Ta2Nb2VC5 (R3m) | MACE-MPA-0 (machine-learned potential) | bulk modulus K: 333 GPa
Ba5BiAsO2 (Cm) | SevenNet-0+D3(BJ) (machine-learned potential) | bulk modulus K: 30 GPa
Ta2In (I4/mmm) | r²SCAN | bulk modulus K: 154 GPa
MnCoPt2Ni2 (P2/m) | GGA-PBEsol | bulk modulus K: 207 GPa
ZrCd2Sb (I-4m2), on the lattice of ZrZn2Sb | GGA-PBEsol | bulk modulus K: 188 GPa
SnSi7 (P-4m2), on the lattice of GeSi7 | GGA-PBEsol | bulk modulus K: 108 GPa
Pd8Cu (I4/mmm) | MACE-MPA-0 (machine-learned potential) | bulk modulus K: 144 GPa
Ru3CuAl2 (P3m1) | GGA-PBEsol | bulk modulus K: 212 GPa
La3Se2S (Immm) | MACE-MPA-0 (machine-learned potential) | bulk modulus K: 71 GPa
As4Te3 (R-3m) | SevenNet-l3i5 (machine-learned potential) | bulk modulus K: 23 GPa
YV4Cu3O12 (Im-3) | r²SCAN | bulk modulus K: 240 GPa
Pd2AuCoSn4 (P-3m1) | r²SCAN | bulk modulus K: 113 GPa
Mg5ZnS2Te4 (P3m1) | PET-MAD-S 1.6 (machine-learned potential) | bulk modulus K: 42 GPa
Li8Zn (I4/mmm) | PET-OMat-S (machine-learned potential) | bulk modulus K: 17 GPa
LiTiRhPb (F-43m), on the lattice of LiZrRhPb | PET-OMat-S (machine-learned potential) | bulk modulus K: 82 GPa
Ga2Te3 (Imm2) | vdW-DF-C09 | bulk modulus K: 39 GPa
MgCdRh8Zn4Ge2 (I4/mmm) | GGA-PBEsol | bulk modulus K: 190 GPa
Nb3Cr (Immm) | GGA-PBEsol | bulk modulus K: 196 GPa
MgLuCu2 (Cmcm) | GGA-PBEsol | bulk modulus K: 56 GPa
Mo2NiCuAl6 (Amm2) | PET-OMat-S (machine-learned potential) | bulk modulus K: 130 GPa
Lu3RuGa2Zn3 (P-62m), on the lattice of Sc3RuGa2Zn3 | GGA-PBEsol | bulk modulus K: 125 GPa
BaB2HfO6 (R-3) | GGA-PBEsol | bulk modulus K: 100 GPa
MgSbTe2Br (C2/m), on the lattice of MgSbTe2I | r²SCAN | bulk modulus K: 15 GPa
α-GaAgO2 (R-3m) | GGA-PBEsol | bulk modulus K: 156 GPa [experimental value: bulk modulus 172 GPa (delafossite, powder, high-pressure X-ray diffraction)]